According to DFT-r2SCAN, the (130) surface plane of orthorhombic Zr3GaO (zirconium gallium oxide) in No. 63 has a γ_surf of 1.57 J m-2.
According to DFT-HSE06, tetragonal AgCd2InS4 (silver cadmium indium sulfide) in No. 121 has a calculated electronic band gap of 1.76 eV.
At the linear response in r2SCAN level, cubic La2Rh6B (lanthanum rhodium boride) in No. 225 shows a λep of 0.39.
At the DFT-HSE06 level, monoclinic ordered CuTe0.5Se1.5 in No. 9 shows a formation energy from the elements of -0.14 eV/atom.
At the HSE06 with spin-orbit coupling where it matters, over all directions level, monoclinic In3SbTe3 in No. 8 (carriers: electrons) shows a me* of 0.11 m_0.
According to DFT-r2SCAN, the (101) surface plane of tetragonal V5Ge3 (vanadium germanide) in No. 140 has an E_vac − EF of 4.25 eV.
According to phonons alone in r2SCAN, at 300 K, Sr2Pd2Zn15 in R-3m has an electron mean free path λ at 300 K (r2SCAN) of 8.4 nm.
At the DFT-r2SCAN level, the (111) surface plane of monoclinic Ag2S3 (silver sulfide) in No. 15 shows a γ_surf of 0.22 J m-2.
According to the Boltzmann equation for a metal (on r2SCAN's electron-phonon coupling, with PBEsol's spin-orbit correction), La2IrCu3 in R-3m (spin-orbit: if heavy) has a phonon-limited electrical resistivity at 300 K (r2SCAN, including any spin-orbit correction) of 114.00 uOhm cm, a ρph(300 K) along the best-conducting direction (r2SCAN, SOC-corrected where applicable) of 99.30 uOhm cm, a maximum-to-minimum directional resistivity ratio from r2SCAN with any spin-orbit coupling correction of 1.63, an electron mean free path λ at 300 K (r2SCAN, with any SOC correction) of 1.4 nm, a Drude relaxation time at 300 K of 2.89 fs and a r2SCAN resistivity of a square wire of width 8 nm at 300 K, including any spin-orbit correction of 111.6 uOhm cm.
According to r2SCAN+rVV10, tetragonal AgCd2AlTe4 (silver cadmium aluminum telluride) in No. 121 has a lattice contribution to the thermal conductivity at 300 K, maximized over direction (Boltzmann equation, r2SCAN functional) of 2.16 W/(m K).
According to DFT-HSE06, AgAuS2 in C2/m has a calculated Eg^dir of 1.64 eV.
According to DFT-r2SCAN, thorite (ThSiO4) has a lattice contribution to the thermal conductivity at 300 K, maximized over direction (Boltzmann equation, r2SCAN functional) of 17.77 W/(m K) and a κL(isotopically pure)/κL(natural) − 1 (r2SCAN, 300 K) of 0.22 %.
At the DFT-r2SCAN level, cubic La4AgTe3 (lanthanum silver telluride) in No. 221 shows a formation energy from the elements of -1.39 eV/atom.
At the DFT-r2SCAN level, InWO4 in C2/m shows a calculated electronic band gap of 1.02 eV.
At the DFT-HSE06 level, triclinic Li2Cu2MgSi4O12 in No. 2 (remark: with a line 81% as strong at 1083 cm⁻¹) shows a HSE06 frequency of the most intense IR mode of 945 cm⁻¹.
According to DFT-r2SCAN, orthorhombic Sc3Ni4As4 (scandium nickel arsenide) in No. 71 has a r2SCAN λ⟨ω²⟩ with spin-orbit correction where applied of 105 meV² and an Allen-Dynes logarithmic average frequency ωln (r2SCAN, any SOC correction included) of 17.4 meV.
According to DFT-r2SCAN, Heusler YCu2In in No. 225 has a ratio of the second-largest to the largest principal plasma energy of 1, a solar absorptivity of a planar surface of 45 %, a visible light transmittance of a film 10 nm thick of 25 %, a plasmonic figure of merit −ε′/ε″ at 800 nm of 0.086, an optical reflectivity at a wavelength of 800 nm of 54 % and a difference in %R between polarizations (λ = 800 nm) of 0 points.
At the DFT-r2SCAN level, Sc2TiIr5B2 in P4/mbm shows a modulus of elasticity in shear of 135 GPa and a Young's modulus of elasticity of 344 GPa.
According to DFT-r2SCAN, orthorhombic TiRu3O8 (titanium ruthenium oxide) in No. 71 has a modulus of elasticity in shear of 102 GPa and a Young's modulus of elasticity of 270 GPa.
At the DFT-HSE06 level, triclinic Bi3W2AsO12 in No. 1 shows a calculated electronic band gap of 3.40 eV.
According to the Boltzmann equation for a metal (on r2SCAN's electron-phonon coupling, with PBEsol's spin-orbit correction), Hf8N5 in P-4m2 has an electron mean free path λ at 300 K (r2SCAN, with any SOC correction) of 3.6 nm, a phonon-limited electrical resistivity at 300 K (r2SCAN, including any spin-orbit correction) of 66.85 uOhm cm, a r2SCAN resistivity of a square wire of width 8 nm at 300 K, including any spin-orbit correction of 54.2 uOhm cm, a Drude relaxation time at 300 K of 6.86 fs, a maximum-to-minimum directional resistivity ratio from r2SCAN with any spin-orbit coupling correction of 2.00 and a ρph(300 K) along the best-conducting direction (r2SCAN, SOC-corrected where applicable) of 44.54 uOhm cm.
At the linear response in r2SCAN level, orthorhombic Zr3CBi in No. 63 shows a λep of 0.40.
According to DFT-r2SCAN, hexagonal Nb3VS6 (niobium vanadium sulfide) in No. 182 (remark: the magnetic order is undecided) has a magnetic moment per atom of 0.00 Bohr magnetons per atom.
At the DFT-r2SCAN level, HoCu2In in Fm-3m shows a volume of 17.6 Å³ per atom. Measurements on HoCu2In (Fm-3m) find a volume of 17.77 Å³/atom (diffraction).